First-principles data

With DD-RSH-CAM with spin-orbit coupling, we obtain for SrBi2O6 (P-31m) (on the r2SCAN structure) a calculated least direct gap of 4.23 eV.

With HSEsol, we obtain for LiOH (P4/nmm) a calculated least direct gap of 5.91 eV.

With revPBE, we obtain for orthorhombic vanadium(V) oxide (Pmmn, no. 59) (remark: it relaxed far from the starting structure) a calculated least direct gap of 2.35 eV. Experiment gives it a smallest direct gap of 2.3 eV (powder, diffuse reflectance).

Calculations on beryllium carbide (Fm-3m, no. 225) with HSEsol yield a calculated least direct gap of 5.16 eV.